| formula | space group | system | lab value | functional | remark | result |
|---|---|---|---|---|---|---|
| rhombohedral CsOsF6 | R-3m, #166 | +1% uniaxial strain along [1-100] | - | rVV10 | - | computed band gap 1.37 eV |
| DyIrInGa4 | P4/mmm | - | - | SevenNet-l3i5 (machine-learned potential) | without LO-TO splitting | top optical phonon 209 cm⁻¹ |
| monoclinic Mn4Fe8NiPt | C2, #5 | - | - | DFT (r2SCAN) | doubtful: the result may owe much to the strain of another method's geometry | density of states within about 0.4 eV of the Fermi level 0.798 states/eV per atom; spin polarisation near the Fermi level -24.10 %; largest spin moment on one atom 3.283 μB |
| hexagonal Fe3N | P6_322, #182 | spins up-up-down-down | Fe3N (P6322): saturation moment per atom 1.51 μB (average per Fe atom) | WC | - | net moment 0.00 μB per atom |
| tetragonal Nb7Ti | I4/mmm, #139 | - | - | HSEsol | - | lowest optical phonon at the zone centre (negative if imaginary) 107.8 cm⁻¹ |
| orthorhombic Ta2Ni3PdAu2 | Ibam, #72 | Ibam order with 50% unlike pairs | - | r²SCAN+rVV10 | - | computed band gap 0.00 eV |
| tetragonal Sr2NiO3I | P4/nmm, #129 | - | - | DFT (r2SCAN) | - | density of states within about 0.4 eV of the Fermi level 0.427 states/eV per atom; spin polarisation near the Fermi level 31.29 %; shear modulus (Hill average) 21.09 GPa; Young's modulus (Hill average) 52.61 GPa; elastic constant C11 107.4 GPa; elastic constant C12 51.08 GPa |
| monoclinic AuSn2Sb3 | Cm, #8 | Imm2 order | - | PET-OMat-S (machine-learned potential) | - | volume 35.3 Å³ per atom |
| NiAs-type NbS | P63/mmc | - | - | hybrid DFT (HSE06) | - | computed band gap 0.00 eV |
| Au2CdGeS4 | I-42m | - | - | DFT (r2SCAN) | - | lowest optical phonon at the zone centre (negative if imaginary) -48.09 cm⁻¹ |
| PuAl3 | Pm-3m | - | - | PBEsol+SOC | - | density of states within about 0.4 eV of the Fermi level 1.084 states/eV per atom; largest spin moment on one atom 4.688 μB; largest orbital moment on one atom, in size 1.929 μB |
| tetragonal Pd6CoSi7 | P4/mmm, #123 | - | - | DFT-PBEsol | - | lowest optical phonon at the zone centre (negative if imaginary) 31.43 cm⁻¹ |
| NbFe3 | Pm-3m | - | - | r²SCAN+SOC | - | net moment 1.20 μB per atom |
| trigonal Rh7Ni2 | P-31m, #162 | - | - | DFT-PBEsol | - | transverse speed of sound in a polycrystal 3.474 km/s; elastic Debye temperature 491.0 K |
| IrRhSi2 | P21/m | -1% biaxial strain in the (010) plane | - | DFT (r2SCAN) | doubtful: the average over energy may be far from the value at the Fermi level itself, and can even change the other way | density of states within about 0.2 eV of the Fermi level 0.351 states/eV per atom |
| hexagonal MnRuGe | P6_3/mmc, #194 | - | - | DFT (LDA) | - | net moment 0.84 μB per atom |
| MgLa2CoAu | P4/mmm | - | - | hybrid DFT (HSE06) | - | computed band gap 0.00 eV |
| monoclinic C6H6N2O5 | P2_1/c, #14 | - | - | vdW-DF-cx | - | computed band gap 2.16 eV |
| c-In2O3 | - | +0.75% biaxial strain in the (111) plane | unstrained In2O3 (Ia-3): volume 12.94 Å³/atom (diffraction) | SevenNet-l3i5 (machine-learned potential) | - | volume 13.8 Å³ per atom |
| rhombohedral TlFeF6 | R-3, #148 | - | - | RPA@PBEsol | doubtful: it includes the strain energy of another functional's geometry | energy of formation -2.05 eV per atom |
| SrRu2Ge2 | I4/mmm | - | - | DFT (r2SCAN) | - | energy of formation -0.55 eV per atom |
| rhombohedral TiSe2 | R3m, #160 | - | TiSe2 (P-3m1): volume 21.80 Å³/atom (diffraction) | HSE06+D3(BJ) | - | volume 20.6 Å³ per atom |
| CuAu-type CuInS2 | - | +1% uniaxial strain along [110] | - | WC | - | energy relative to the unstrained cell 0.225 meV/atom; uniaxial stress, positive in tension 0.421 GPa |
| CeY3Rh4P4 | C2 | +2% biaxial strain in the (001) plane | - | PET-OMat-S (machine-learned potential) | - | volume 19.2 Å³ per atom |